Computed values

PBEsol gives HfZrNb₂N₄ (P6̄m2) (remark: without LO-TO splitting) a top zone-centre optical mode of 648 cm-1.
SevenNet-l3i5 (machine-learned potential) gives B2 CoAl (Pm-3m) (+2.25% uniaxial strain along [110]) (remark: without LO-TO splitting) a top zone-centre optical mode of 314 cm-1.
PBEsol predicts that Al₃Sb₂As (I4̄m2) (remark: without LO-TO splitting) has a top zone-centre optical mode of 349 cm-1.
PET-OMAD-S (machine-learned potential) predicts that cubic SrF2 (Fm-3m) (remark: without LO-TO splitting) has a top zone-centre optical mode of 280 cm-1. When it is measured, the highest zone-centre phonon is 383 cm⁻¹ (fluorite, 300 K).
PBEsol predicts that In (Cmce) (remark: without LO-TO splitting) has a top zone-centre optical mode of 159 cm-1.
PBEsol predicts that GeSiO₄ (I4̄) (remark: without LO-TO splitting) has a top zone-centre optical mode of 997 cm-1.
PBEsol predicts that HgZnSe₂ (P3m1) (remark: without LO-TO splitting) has a top zone-centre optical mode of 207 cm-1.
PBEsol gives CsCl-type ZrRu (biaxial ε∥ = +1.5%, (001) plane) (remark: without LO-TO splitting) a top zone-centre optical mode of 182 cm-1.
PBE gives cubic GaSb (ε_biax = +2% in the (001) plane, all other strains zero) (remark: without LO-TO splitting) a top zone-centre optical mode of 208 cm-1. Experimentally, GaSb (F-43m) has a highest zone-centre phonon of 226 cm⁻¹ (by Raman scattering, on a bulk sample).
PBEsol predicts that CaC2-type YC₂ (under uniaxial strain of -3% in the [001] direction, other dimensions fixed) (remark: without LO-TO splitting) has a top zone-centre optical mode of 1712 cm-1.
MACE-MPA-0 (machine-learned potential) predicts that ZrGeC2 (R3m) (remark: without LO-TO splitting) has a top zone-centre optical mode of 582 cm-1.
PBEsol predicts that TaNiSi (F4̄3m) (remark: without LO-TO splitting) has a top zone-centre optical mode of 310 cm-1.
GFN1-xTB (tight binding) predicts that hcp Ti (biaxial ε∥ = -0.8%, (0001) plane) (remark: without LO-TO splitting) has a top zone-centre optical mode of 303 cm-1.
PBEsol gives Ba₂NCl (R3̄m) (remark: without LO-TO splitting) a top zone-centre optical mode of 360 cm-1.
PET-OMat-S (machine-learned potential) predicts that B2 MgAu (Pm3̄m) (under uniaxial strain of -2.4% in the [001] direction, other dimensions fixed) (remark: without LO-TO splitting) has a top zone-centre optical mode of 201 cm-1.
PBEsol gives RbN₃ (P4/mmm) (remark: without LO-TO splitting) a top zone-centre optical mode of 2159 cm-1. In experiments on RbN3 (I4/mcm), the highest zone-centre phonon is 2008 cm⁻¹ (infrared).
PBEsol gives ZnInAlO4 (R3m) (remark: without LO-TO splitting) a top zone-centre optical mode of 675 cm-1.
PBEsol predicts that LiI (Fm-3m) (-0.75% biaxial strain in the (001) plane) (remark: without LO-TO splitting) has a top zone-centre optical mode of 176 cm-1. In the lab, LiI (Fm-3m) shows a highest zone-centre phonon of 144 cm⁻¹ (film, far-infrared transmission).
PBEsol gives NaCl-type KH (remark: without LO-TO splitting) a top zone-centre optical mode of 470 cm-1.
PBEsol gives InAlPAs (P3m1) (biaxial ε∥ = -1.2%, (0001) plane) (remark: without LO-TO splitting) a top zone-centre optical mode of 411 cm-1.
PBEsol gives alpha-CsHF₂ (remark: without LO-TO splitting) a top zone-centre optical mode of 1760 cm-1.
PBEsol gives anti-CdI2-type Ta₂C (9 GPa) (remark: without LO-TO splitting) a top zone-centre optical mode of 691 cm-1.
PBEsol gives TiVCN (P3m1) (remark: without LO-TO splitting) a top zone-centre optical mode of 704 cm-1.
PBEsol gives spinel Mg₂GeO₄ (biaxial ε∥ = +2.25%, (001) plane) (remark: without LO-TO splitting) a top zone-centre optical mode of 720 cm-1. When unstrained Mg2GeO4 (Fd-3m) is measured, the highest zone-centre phonon is 777 cm⁻¹ (powder, Raman).